Computed values

ordered Hf0.5Zr0.5O2 (space group P21/c) was studied in PBEsol, where its theoretical Eg^dir equals 3.675 eV.
PbZnSe2 (space group Cm) was studied in HSE06@PBE, where its theoretical Eg^dir equals 1.582 eV.
Within PBE+rVV10L, GeSi5C6 (space group P3m1) is found to have a theoretical Eg^dir of 3.058 eV.
CdAgPO4 (space group Cmcm) (-1.5% biaxial strain in the (001) plane) was studied in HSE06@PBE, where its theoretical Eg^dir equals 3.674 eV.
Within HSEsol, cubic BaZrO3 (space group Pm-3m) is found to have a theoretical Eg^dir of 4.909 eV. Experimentally, it has a smallest direct gap of 4.89 eV (cubic perovskite, UV-visible transmittance).
Within PBE, Ag4HfS4 (space group I-42m) is found to have a theoretical Eg^dir of 1.572 eV.
CdGeNP (space group P3m1) was studied in PBE, where its theoretical Eg^dir equals 0.360 eV.
Bi2Al4O9 (space group Pbam) was studied in TPSS, where its theoretical Eg^dir equals 2.815 eV.